Co2Cu (P-3m1, no. 164) by EAM (force field) -> modulus of rigidity (Hill average) 60.89 GPa, E_VRH 161.0 GPa, second-order elastic constant C11 261.6 GPa, second-order elastic constant C12 111.3 GPa, second-order elastic constant C13 84.10 GPa, second-order elastic constant C33 276.7 GPa
LiAsSe2 (C2/m), started as P-1 by PET-MAD-S 1.6 (machine-learned potential) -> modulus of rigidity (Hill average) 14.80 GPa, E_VRH 36.18 GPa, ΔE relative to C2/m 0.00 meV atom⁻¹, polycrystalline Poisson's ratio ν (Hill average) 0.222, polycrystalline P-wave velocity 3.055 km s⁻¹, S-wave velocity of the polycrystalline material 1.826 km s⁻¹
Sn3SiO8 (P2, no. 3) by rigid-ion Morse (force field) -> modulus of rigidity (Hill average) 99.26 GPa, E_VRH 258.1 GPa, polycrystalline Poisson's ratio ν (Hill average) 0.300, polycrystalline P-wave velocity 7.321 km s⁻¹, S-wave velocity of the polycrystalline material 3.913 km s⁻¹, Debye temperature derived from elastic moduli 586.3 K
InGa2As3 (P6_3mc, no. 186) by DFT-PBE -> modulus of rigidity (Hill average) 32.00 GPa, E_VRH 80.34 GPa, second-order elastic constant C11 98.76 GPa, second-order elastic constant C12 36.22 GPa, second-order elastic constant C13 24.85 GPa, second-order elastic constant C33 123.9 GPa
CoPtNi2 (C2/m, no. 12) by PET-OMat-S (machine-learned potential) -> modulus of rigidity (Hill average) 94.64 GPa, E_VRH 241.4 GPa, polycrystalline Poisson's ratio ν (Hill average) 0.276, polycrystalline P-wave velocity 4.912 km s⁻¹, S-wave velocity of the polycrystalline material 2.734 km s⁻¹, Debye temperature derived from elastic moduli 394.0 K
FeCo2NiB4 (Pm, no. 6) by PET-OMat-S (machine-learned potential) -> modulus of rigidity (Hill average) 135.5 GPa, E_VRH 349.7 GPa, polycrystalline Poisson's ratio ν (Hill average) 0.291, polycrystalline P-wave velocity 7.933 km s⁻¹, S-wave velocity of the polycrystalline material 4.310 km s⁻¹, Debye temperature derived from elastic moduli 720.5 K
MnFe2Co (Pmmm, no. 47) by MEAM (force field) -> modulus of rigidity (Hill average) 49.27 GPa, E_VRH 135.8 GPa
V2Se5 (Pbam, no. 55) by PET-OMat-S (machine-learned potential) -> modulus of rigidity (Hill average) 25.74 GPa, E_VRH 65.29 GPa, ΔE relative to I4/mmm -96.33 meV atom⁻¹, polycrystalline Poisson's ratio ν (Hill average) 0.268, polycrystalline P-wave velocity 4.057 km s⁻¹, S-wave velocity of the polycrystalline material 2.283 km s⁻¹
Hg2STe (P-4m2) by PET-OMat-S (machine-learned potential) -> modulus of rigidity (Hill average) 13.19 GPa, E_VRH 35.74 GPa, second-order elastic constant C11 67.15 GPa, second-order elastic constant C12 22.49 GPa, second-order elastic constant C13 35.38 GPa, second-order elastic constant C33 50.10 GPa
In2PAs (P-4m2, no. 115) by DFT (r2SCAN) -> modulus of rigidity (Hill average) 32.13 GPa, E_VRH 82.45 GPa, second-order elastic constant C11 113.7 GPa, second-order elastic constant C12 27.07 GPa, second-order elastic constant C13 49.41 GPa
YScIn2N4 (R-3m) by MACE-MPA-0 (machine-learned potential) -> modulus of rigidity (Hill average) 75.56 GPa, E_VRH 191.2 GPa, second-order elastic constant C11 284.7 GPa, second-order elastic constant C12 94.81 GPa, second-order elastic constant C13 67.81 GPa, second-order elastic constant C33 209.5 GPa
Nb4TaN5 (I4/mmm) by PET-OMat-S (machine-learned potential) -> modulus of rigidity (Hill average) 87.27 GPa, E_VRH 237.9 GPa, second-order elastic constant C11 444.2 GPa, second-order elastic constant C12 327.9 GPa, second-order elastic constant C13 145.8 GPa, second-order elastic constant C33 489.6 GPa
Nb2SiS (Imm2) by SevenNet-0 (machine-learned potential) -> modulus of rigidity (Hill average) 46.85 GPa, E_VRH 123.9 GPa, polycrystalline Poisson's ratio ν (Hill average) 0.322, polycrystalline P-wave velocity 5.368 km s⁻¹, S-wave velocity of the polycrystalline material 2.751 km s⁻¹, Debye temperature derived from elastic moduli 360.4 K
B2 FeAl by SevenNet-0 (machine-learned potential) -> modulus of rigidity (Hill average) 90.78 GPa, E_VRH 235.0 GPa, second-order elastic constant C11 255.0 GPa, second-order elastic constant C12 157.8 GPa, second-order elastic constant C44 137.7 GPa, polycrystalline Poisson's ratio ν (Hill average) 0.294 [measured: Young's modulus = 260 GPa]
Hf3Si3N8 (P-6, no. 174) by PET-OMAD-S (machine-learned potential) -> modulus of rigidity (Hill average) 51.04 GPa, E_VRH 137.4 GPa, second-order elastic constant C11 201.7 GPa, second-order elastic constant C12 136.6 GPa, second-order elastic constant C13 82.33 GPa, second-order elastic constant C33 348.2 GPa
Mg2CdZn5S8 (R3m, no. 160) by PET-OMat-S (machine-learned potential) -> modulus of rigidity (Hill average) 26.16 GPa, E_VRH 68.74 GPa, second-order elastic constant C11 98.81 GPa, second-order elastic constant C12 45.31 GPa, second-order elastic constant C13 37.41 GPa, second-order elastic constant C33 116.2 GPa
rock-salt TiC (Fm-3m) by SevenNet-l3i5 (machine-learned potential) -> modulus of rigidity (Hill average) 167.3 GPa, E_VRH 402.7 GPa, second-order elastic constant C11 491.7 GPa, second-order elastic constant C12 94.09 GPa, second-order elastic constant C44 149.0 GPa, polycrystalline Poisson's ratio ν (Hill average) 0.204 [measured: shear modulus = 186 GPa (face centered cubic), Young's modulus = 462 GPa (5% porosity), C11 = 500 GPa, C12 = 113 GPa (NaCl structure), C44 = 178 GPa (single crystal, 298 K), Poisson's ratio = 0.19 (bulk value)]
diamond cubic Si (Fd-3m) by DFT-PBEsol -> modulus of rigidity (Hill average) 61.44 GPa, E_VRH 151.3 GPa, ΔE relative to Cmcm -92.68 meV atom⁻¹, polycrystalline Poisson's ratio ν (Hill average) 0.231, Vickers hardness (empirical model) 9.277 GPa [measured: shear modulus = 64.1 GPa, Young's modulus = 165 GPa (bulk), Poisson's ratio = 0.22 (polycrystal, polysilicon), Vickers hardness = 11.7 GPa (175 g load)]
CdZnSe2 (P-4m2, no. 115) by DFT-PBEsol -> modulus of rigidity (Hill average) 20.93 GPa, E_VRH 56.12 GPa, second-order elastic constant C11 91.78 GPa, second-order elastic constant C12 32.48 GPa, second-order elastic constant C13 50.66 GPa
Sn7Si (P-43m, no. 215) by DFT (LDA) (remark: doubtful) -> modulus of rigidity (Hill average) 17.56 GPa, E_VRH 47.16 GPa, second-order elastic constant C11 72.70 GPa, second-order elastic constant C12 38.77 GPa, second-order elastic constant C44 17.97 GPa, polycrystalline Poisson's ratio ν (Hill average) 0.343
LiBiI4 (C2/m, no. 12) by MACE-MPA-0+D3(BJ) (machine-learned potential) -> modulus of rigidity (Hill average) 8.22 GPa, E_VRH 20.64 GPa, polycrystalline Poisson's ratio ν (Hill average) 0.256
GeSiO4 (F-43m, no. 216) by DFT-PBE -> modulus of rigidity (Hill average) 40.68 GPa, E_VRH 110.2 GPa, second-order elastic constant C11 154.8 GPa, second-order elastic constant C12 112.4 GPa, second-order elastic constant C44 62.87 GPa
rock-salt TiN, fixed GaN cell by PET-OMAD-S (machine-learned potential) -> modulus of rigidity (Hill average) 163.2 GPa, E_VRH 407.1 GPa, second-order elastic constant C11 560.0 GPa, second-order elastic constant C12 122.9 GPa, second-order elastic constant C44 134.0 GPa, polycrystalline Poisson's ratio ν (Hill average) 0.247 [measured: unstrained TiN (Fm-3m): shear modulus = 176.2 GPa, Young's modulus = 350 GPa, Poisson's ratio = 0.25; unstrained TiN (cubic, Fm-3m): C11 = 625 GPa, C12 = 165 GPa, C44 = 163 GPa]
HgZn3Se2Te2 (Pmm2, no. 25) by PET-MAD-S 1.6+D3(BJ) (machine-learned potential) -> modulus of rigidity (Hill average) 22.69 GPa, E_VRH 59.51 GPa, polycrystalline Poisson's ratio ν (Hill average) 0.311, polycrystalline P-wave velocity 3.625 km s⁻¹, S-wave velocity of the polycrystalline material 1.898 km s⁻¹, Debye temperature derived from elastic moduli 211.5 K
Ni4SiGe3 (Cm, no. 8) by MACE-MPA-0 (machine-learned potential) -> modulus of rigidity (Hill average) 60.70 GPa, E_VRH 158.4 GPa
ThCu2 (P6/mmm) by PET-OMat-S (machine-learned potential) -> modulus of rigidity (Hill average) 25.26 GPa, E_VRH 69.58 GPa, second-order elastic constant C11 149.0 GPa, second-order elastic constant C12 89.72 GPa, second-order elastic constant C13 73.74 GPa, second-order elastic constant C33 103.4 GPa
Nb2RuCo (P4/mmm, no. 123) by MACE-MPA-0 (machine-learned potential) (remark: not the ground state) -> modulus of rigidity (Hill average) 43.94 GPa, E_VRH 122.9 GPa, second-order elastic constant C11 269.9 GPa, second-order elastic constant C12 157.6 GPa, second-order elastic constant C13 179.1 GPa, second-order elastic constant C33 237.7 GPa
Fe3Co3PtNi5 (Pm, no. 6) by EAM (force field) -> modulus of rigidity (Hill average) 59.36 GPa, E_VRH 159.5 GPa, polycrystalline Poisson's ratio ν (Hill average) 0.344, polycrystalline P-wave velocity 4.941 km s⁻¹, S-wave velocity of the polycrystalline material 2.411 km s⁻¹, Debye temperature derived from elastic moduli 359.5 K
rutile GeO2 (P42/mnm) by AM05 -> modulus of rigidity (Hill average) 111.0 GPa, E_VRH 283.0 GPa, second-order elastic constant C11 244.3 GPa, second-order elastic constant C12 174.6 GPa, second-order elastic constant C13 155.7 GPa [measured: shear modulus = 150.8 GPa (rutile structure, 298 K, isotropic average), Young's modulus = 378 GPa (tetragonal, isotropic average), C11 = 337.2 GPa (rutile structure, 298 K), C12 = 188.2 GPa (single crystal, ultrasonics), C13 = 187.4 GPa (single crystal, ultrasonics)]
Ag2TaNbO6 (R-3, no. 148) by MACE-MPA-0 (machine-learned potential) -> modulus of rigidity (Hill average) 69.82 GPa, E_VRH 183.5 GPa, second-order elastic constant C11 267.1 GPa, second-order elastic constant C12 100.2 GPa, second-order elastic constant C13 123.4 GPa, second-order elastic constant C33 250.1 GPa
β-InSe by PET-OMAD-S+D3(BJ) (machine-learned potential) -> modulus of rigidity (Hill average) 13.61 GPa, E_VRH 35.95 GPa, second-order elastic constant C11 63.95 GPa, second-order elastic constant C12 24.61 GPa, second-order elastic constant C13 17.12 GPa, second-order elastic constant C33 56.64 GPa
PrSc3B4O12 (R32, no. 155) by MACE-MPA-0+D3(BJ) (machine-learned potential) -> modulus of rigidity (Hill average) 42.43 GPa, E_VRH 115.9 GPa, second-order elastic constant C11 261.8 GPa, second-order elastic constant C12 145.1 GPa, second-order elastic constant C13 89.38 GPa, second-order elastic constant C33 173.0 GPa